Computed values

r2SCAN+rVV10 predicts that Ag₂CuSbTe₄ (I4̄2m, No. 121) has a ΔE_f of -0.01 eV per atom.
r2SCAN predicts that MgZnSn (P63mc) has a ΔE_f of -0.08 eV per atom.
GW (G0W0@r2SCAN) predicts that SrGe(BO₃)₂ (R3̄, No. 148) (start: r²SCAN) has a calculated bandgap energy of 7.77 eV.
HSE06 gives La₂MoO₆ (I4̄2m, No. 121) a calculated bandgap energy of 5.18 eV. In experiments on it, the band gap is 3.65 eV (powder, absorption edge from reflection spectrum).